wurtzite ZnS in P63mc, -1.5% biaxial strain in the (11-20) plane by PBEsol -> m_h* (harmonic average over directions) 0.467 m0, strain energy 4.190 meV atom⁻¹, avg. in-plane stress (+ = tension) -2.096 GPa [measured: unstrained ZnS (P63mc): hole mass 1.4 m_e (along c, top)]
ZnAg2C2O6 in #147 by LDA (remark: doubtful) -> m_h* (harmonic average over directions) 1.957 m0
W2MoSe4Te2 in #156 by TASK -> m_h* (harmonic average over directions) 0.854 m0
RbHg2GaTe4 in #23, with the lattice vectors of RbHg2InTe4 by rSCAN (remark: doubtful) -> m_h* (harmonic average over directions) 1.252 m0
Ca8Te3SeCl8 in #12 by PBEsol -> m_h* (harmonic average over directions) 0.714 m0
bismuthinite (bismuth trisulfide) in #62, (100) plane strained biaxially by +1.5% by LDA -> m_h* (harmonic average over directions) 1.555 m0
Cs4Ag2AsSb in #38 by vdW-DF-cx -> m_h* (harmonic average over directions) 1.273 m0
C16H16N2Se4 in #2, with the lattice vectors of C16H16N2S4 by r2SCAN+D3(BJ) (remark: doubtful) -> m_h* (harmonic average over directions) 4.268 m0
C26H18N4Ni in #36, pressure: 1.5 GPa by r2SCAN+rVV10 -> m_h* (harmonic average over directions) 2.882 m0
Pb4ZnS5 in #79, with the lattice vectors of Pb4CdS5 by LAK -> m_h* (harmonic average over directions) 0.571 m0
InAl3SbAs3 in #156, (0001) plane strained biaxially by -2% by r²SCAN -> m_h* (harmonic average over directions) 0.256 m0, strain energy 9.757 meV atom⁻¹, avg. in-plane stress (+ = tension) -3.104 GPa
K2Cd2STeSe in #8, +1.5% equibiaxial strain in (001), other strain components zero by r²SCAN (remark: doubtful) -> m_h* (harmonic average over directions) 0.592 m0
Sc6WO12 in R-3, -1.2% biaxial strain in the (0001) plane by PBEsol -> m_h* (harmonic average over directions) 1.141 m0, strain energy 3.592 meV atom⁻¹, avg. in-plane stress (+ = tension) -4.014 GPa
AlGa4NP4 in #1 by r²SCAN -> m_h* (harmonic average over directions) 0.325 m0
C14H8S6 in #14, pressure: 4 GPa by vdW-DF-cx -> m_h* (harmonic average over directions) 1.693 m0
SrMg2Bi2O8 in #148 by PBEsol -> m_h* (harmonic average over directions) 2.616 m0
AlAsSiS in #156 by rMGGAC -> m_h* (harmonic average over directions) 0.632 m0, median of the optical transition energies 5.699 eV
Hf2Sn2SSe7 in #156 by r2SCAN+rVV10 -> m_h* (harmonic average over directions) 0.315 m0
C5Cl2BrI2N in #14 by r2SCAN+D3(BJ) -> m_h* (harmonic average over directions) 2.015 m0, G_VRH 3.91 GPa, VRH Young's modulus 10.39 GPa, Poisson's ratio from the Hill-averaged bulk and shear moduli 0.329
HgBi2O4 in #12 by r2SCAN+rVV10 (remark: doubtful: it relaxed to a cell whose proportions differ from the given one's by over 8%) -> m_h* (harmonic average over directions) 1.484 m0
SOI2 in #14, pressure: 1 GPa by r2SCAN+D3(BJ) -> m_h* (harmonic average over directions) 0.834 m0
KLiZn3O4 in #8 by r²SCAN -> m_h* (harmonic average over directions) 1.119 m0
Pb3Sn2O7 in R-3c by LDA -> m_h* (harmonic average over directions) 3.054 m0
Cu2Ga2STe3 in #7, ordered, space group P1, 42% unlike pairs by r²SCAN -> m_h* (harmonic average over directions) 0.210 m0, E − E(C2 ordering) 9.310 meV atom⁻¹